DFT results

According to r2SCAN+rVV10, Na4SnSb3 in Pmm2 has a formation energy from the elements of -0.39 eV atom⁻¹.

According to r2SCAN+rVV10, Ba2PdRh3 in R-3m has an atomic volume of 20.2 Å3/atom.

At the r²SCAN level, zinc phosphorus trisulfide in C2/m shows a formation energy from the elements of -0.52 eV atom⁻¹.

According to DD-r2SCANH, B2K2O6Ti in R-3m has a computed electronic band gap of 5.11 eV.

At the r²SCAN level, CuGe2P2 in I41/amd shows a computed electronic band gap of 0.00 eV.

According to HSE06, CaCdO2 in P4/mmm has a computed electronic band gap of 1.79 eV. When Cd0.5Ca0.5O (alloy, Fm-3m) is measured, the optical gap is 2.83 eV.

At the r2SCAN+rVV10 level, NbS2Se in P-1 shows a formation energy from the elements of -0.84 eV atom⁻¹.

At the r2SCAN+rVV10 level, Cl6CsGeSb in R3 shows an atomic volume of 34.9 Å3/atom.